{"formula": "AlLuO3", "sg": "#167", "xc": "r²SCAN", "volume per atom [Å³/atom]": 9.9}
{"formula": "rhombohedral TiBaO3", "case": "(11-20) in-plane biaxial strain of +1.6%", "xc": "rigid-ion Morse (force field)", "remark": "doubtful", "volume per atom [Å³/atom]": 13.1, "expt.": "unstrained TiBaO3 (R3m): volume = 12.84 Å³/atom (diffraction)"}
{"formula": "TiPbLa2O6", "sg": "#148", "xc": "r²SCAN", "volume per atom [Å³/atom]": 15.0}
{"formula": "ordered Zn0.5Hg0.5S", "sg": "#156", "xc": "r²SCAN", "volume per atom [Å³/atom]": 22.6}
{"formula": "ordered In0.5Ga0.5S", "sg": "#31", "case": "uniaxial [010] strain of -1.6%", "xc": "GGA-PBEsol", "remark": "doubtful: it relaxed to a cell whose proportions differ from the given one's by over 8%", "volume per atom [Å³/atom]": 21.3}
{"formula": "B2 CoFe", "sg": "Pm-3m", "xc": "r²SCAN", "volume per atom [Å³/atom]": 11.4, "expt.": "volume = 11.66 Å³/atom (diffraction)"}
{"formula": "ordered PtIn0.2Al0.8", "sg": "#123", "xc": "r2SCAN+SOC", "volume per atom [Å³/atom]": 15.1}
{"formula": "Ni2PdHfGe2", "sg": "#99", "case": "(001) in-plane biaxial strain of +2%", "xc": "GGA-PBEsol", "volume per atom [Å³/atom]": 14.6}
{"formula": "Al2Pt3La", "sg": "#191", "xc": "GGA-PBEsol", "volume per atom [Å³/atom]": 17.9}
{"formula": "ordered Hf0.75Zr0.25GeSb", "sg": "#107", "case": "at 3 GPa", "xc": "HISS", "volume per atom [Å³/atom]": 20.0}
{"formula": "ordered PbSe0.25Te0.75", "sg": "#123", "xc": "MACE-MPA-0 (machine-learned potential)", "volume per atom [Å³/atom]": 34.2}
{"formula": "FrZnI3", "sg": "P63/mmc", "xc": "GGA-PBEsol", "volume per atom [Å³/atom]": 38.7}